With r2SCAN, we obtain for the (001) surface plane of siliceous ferrierite (SiO₂) (space group Immm, #71) an ionization energy of 5.8 eV. Measurements on SiO2 (amorphous) find an ionisation energy of 9.4 eV.
With r2SCAN, we obtain for FeNiSb₆ (space group Pn3̄, #201) a bulk modulus K of 89 GPa.
Calculations on α-La₂WO₆ with HSE06 yield a theoretical E_g of 4.4 eV.
Calculations on SrY₃Te₄ (space group I4/mmm, #139) with r2SCAN, from the optical spectrum yield a Drude plasma energy ħω_p of 4.37 eV.
Calculations on the (0001) surface of ScBr3 (space group R-3c) with r2SCAN+rVV10 (remark: may be polar) yield a surface formation energy of 1.1 J m⁻².
Calculations on rutile TaO2 (space group P42/mnm) with r2SCAN+rVV10 yield a total magnetic moment per atom of 0.0 μB per atom.
Calculations on NbBe₂C₂ (space group P6₃/mmc, #194) with linear response in PBEsol yield a λ_ep of 0.79.
Calculations on LiTbMgWN₄ (space group Pc, #7) with r2SCAN yield a volume per atom of 14 A^3/atom.
Calculations on AgGa₂Ge₂As₅ (space group C2, #5) (temperature: 300, grain: 50) with Boltzmann equation in r2SCAN yield a mean relative spectral width of the phonon modes at 300 K from Boltzmann transport theory at the r²SCAN level of 0.92 % and a proportion of κ_L due to wave-like phonon tunnelling at 300 K (Boltzmann equation, r2SCAN) of 1.41 %.
With r2SCAN+rVV10, we obtain for 2H-AgGaO2 (space group P63/mmc) a bulk modulus K of 166 GPa. Experiment gives AgGaO2 (3-layer polytype, R-3m) a bulk modulus of 169 GPa (powder, synchrotron XRD to 9.7 GPa).
Calculations on ordered SiSb₀.₅As₁.₅ (space group Pbam, #55) with r2SCAN+rVV10 yield a volume per atom of 25 A^3/atom.
Calculations on SrTa2N4 (space group P21) with HSE06 yield a high-frequency dielectric constant ε_∞ of 5.22, a lowest zone-center optical phonon frequency of 49 cm⁻¹ and a highest phonon frequency at Γ with the non-analytical term correction of 1021 cm⁻¹.
With Meep, on r2SCAN with the gap of HSE06, we obtain for Mg₅ZrTa₂N₈ (space group P1̄, #2) a wire-grid polarizer extinction ratio at 193 nm of 42.5 dB and a WGP transmittance at 193 nm of 27 %.
Calculations on Ta₂Fe₂SnTe (space group P4̄m2, #115) with r2SCAN+rVV10 yield a total magnetic moment per atom of 0.0 μB per atom.
Calculations on AgGa₂SbS₂ (space group Cmc2₁, #36) with r2SCAN yield a volume per atom of 24 A^3/atom.
Calculations on V₂C (011̄1) (space group P3̄m1, #164) with r2SCAN yield a surface formation energy of 2.6 J m⁻².
With r2SCAN, from the optical spectrum, we obtain for Mg₅Tl₂Ga (space group I4/mcm, #140) a Drude plasma energy ħω_p of 5.41 eV.
With r2SCAN, we obtain for ordered Cs₀.₅Rb₀.₅Au (space group Fm3̄m, #225) a total magnetic moment per atom of 0.0 μB per atom.
With r2SCAN, we obtain for Ta6WMnFe8Sb8 (space group F-43m) a crystallographic density D_x of 11.09 g/cm³, an E_coh per atom of 4.95 eV/atom and a D(E_F) of 0.395 per eV per atom.
Calculations on GdLuO₃ (space group C2, #5) with r2SCAN yield a crystallographic density D_x of 8.53 g/cm³, an energy above the convex hull of competing phases of 11 meV per atom and an E_coh per atom of 7.15 eV/atom.
With r2SCAN, we obtain for CaTiO₃ (space group R3c, #161) an enthalpy of formation of -3.4 eV/atom. Measurements on CaTiO3 (Pnma) find a formation enthalpy of -1658.5 kJ/mol (298 K).
With a learned potential, Reuss's bound at 300 K, on a structure that the potential relaxed and DFT didn't, we obtain for Ti₇Co₆B₈ (space group P6/m, #175) a bulk modulus in the Reuss approximation at 300 K computed with a machine-learned force field of 223.4 GPa.
With r2SCAN, we obtain for WRh (space group P4/mmm, #123) a volume per atom of 15 A^3/atom.
With r2SCAN+rVV10, we obtain for Ag₃PSe₄ (space group Cm, #8) (nonmagnetic calculation) a volume per atom of 24 A^3/atom.
Calculations on Pd₃CuZn₅ (001) (space group I4mm, #107) with r2SCAN yield a surface formation energy of 1.1 J m⁻².
Calculations on Zr2CI2 (space group P-3m1) with r2SCAN yield a total magnetic moment per atom of 0.0 μB per atom.
With r2SCAN+rVV10, we obtain for PbSn₂PoTe₂ (space group Pnma, #62) a G-modulus of 14 GPa and an elastic modulus (E) of 35 GPa.
With r2SCAN, we obtain for rock-salt VC a bulk modulus K of 323 GPa.
With phonons at Γ and the response to a field (r2SCAN+rVV10), we obtain for NaSrHgBi (space group P42/mmc) (temperature: 300, bands: hse06, carriers: holes, doping: 19) an effective polar-optical-phonon (POP) energy of 8 meV.
With r2SCAN, we obtain for Li₆Zn₁₃O₁₆ (space group P4̄3n, #218) a bulk modulus K of 128 GPa.
Calculations on Li2Ba3Zr(PO4)4 (space group P-1) with r2SCAN yield a G-modulus of 28 GPa and an elastic modulus (E) of 74 GPa.
Calculations on stibioclaudetite (SbAsO₃) (space group P2₁/c, #14) with r2SCAN+rVV10 yield a bulk modulus K of 24 GPa.